First-principles data

With r2SCAN, we obtain for ordered In0.75Al0.25P0.5As0.5 (#156) (-1.5% axial strain in the [1-100] direction) an average volume per atom of 25.5 Å³ per atom.
Calculations on ordered SnS1.5Te0.5 (#156) with r²SCAN+rVV10 yield an average volume per atom of 25.3 Å³ per atom.
Calculations on K2GeCl6 (#87) with PBEsol yield an average volume per atom of 25.6 Å³ per atom.
Calculations on ordered LiIn0.5Al0.5S2 (#121) with PBEsol yield an average volume per atom of 20.7 Å³ per atom.
With PET-OMAD-S (machine-learned potential), we obtain for CdTe (P3m1) an average volume per atom of 34.3 Å³ per atom. In experiments on CdTe (F-43m), the volume is 34.01 Å³/atom (diffraction).
With r²SCAN+rVV10, we obtain for Sb2Te2O7 (C2/m) an average volume per atom of 15.9 Å³ per atom.
With r2SCAN, we obtain for NbMoCu2Al4 (#115) an average volume per atom of 14.6 Å³ per atom.
Calculations on Li2YO6I (#148) with PBEsol yield an average volume per atom of 11.5 Å³ per atom.
With HSE06, we obtain for NbGa (#63) an average volume per atom of 16.4 Å³ per atom.
Calculations on TiSi2C3 (#119) (+1.5% axial strain in the [001] direction) with LDA yield an average volume per atom of 11.1 Å³ per atom.
Calculations on K2LiSb (#216) with r²SCAN+D3(BJ) yield an average volume per atom of 29.2 Å³ per atom.
Calculations on BiAlO3 (#99) with r2SCAN yield an average volume per atom of 11.8 Å³ per atom.
Calculations on NaTlI2 (#160) with PBEsol yield an average volume per atom of 37.5 Å³ per atom.
With r²SCAN+D3(BJ)+SOC, we obtain for WPtCu (#129) an average volume per atom of 13.9 Å³ per atom.
Calculations on CuPN2 (I-42d) (+2.25% uniaxial strain along [110]) with r2SCAN yield an average volume per atom of 9.6 Å³ per atom.
Calculations on Cd2YBiO6 (R3) with PET-OMat-S (machine-learned potential) yield an average volume per atom of 14.5 Å³ per atom.
With PBEsol, we obtain for Sc4PTe4 (C2/m) an average volume per atom of 24.7 Å³ per atom.
Calculations on AlAsSiSe (#156) with MACE-MPA-0+D3(BJ) (machine-learned potential) yield an average volume per atom of 23.8 Å³ per atom.
Calculations on LaYPt2B2N2 (#99) with PBEsol yield an average volume per atom of 13.5 Å³ per atom.
With EAM (force field), we obtain for WNi4 (#166) an average volume per atom of 12.4 Å³ per atom. Experiment gives WNi4 (I4/m) a volume of 11.67 Å³/atom (diffraction).
With HSE06, we obtain for ordered Ga0.8Al0.2P0.8Sb0.2 (#44) (-2% (001) biaxial strain) an average volume per atom of 21.4 Å³ per atom.
Calculations on MgNbCu4 (#216) with HSE06 yield an average volume per atom of 14.0 Å³ per atom.
With HSE12s, we obtain for Ti3In (#123) an average volume per atom of 18.0 Å³ per atom.
With SevenNet-l3i5 (machine-learned potential), we obtain for TiAg2 (#129) an average volume per atom of 18.0 Å³ per atom.
Calculations on TaV3P2 (I4mm) with LDA yield an average volume per atom of 12.9 Å³ per atom.
With HSE06, we obtain for Cd2OSe (#156) (1 GPa) an average volume per atom of 21.7 Å³ per atom.
With optB88-vdW, we obtain for LuZr2N3 (#164) an average volume per atom of 12.6 Å³ per atom.
Calculations on Li4CuNCl2 (#71) with PET-OMat-S (machine-learned potential) yield an average volume per atom of 15.9 Å³ per atom.
Calculations on MoFe2AlN (#123) with SevenNet-l3i5 (machine-learned potential) yield an average volume per atom of 11.4 Å³ per atom.
With HSE06, we obtain for YZnSn2 (#129) an average volume per atom of 23.2 Å³ per atom.
Calculations on Pd2CuAl (#69) with TM yield an average volume per atom of 13.4 Å³ per atom.
With PBEsol, we obtain for V4Ni (Fmmm) an average volume per atom of 12.4 Å³ per atom.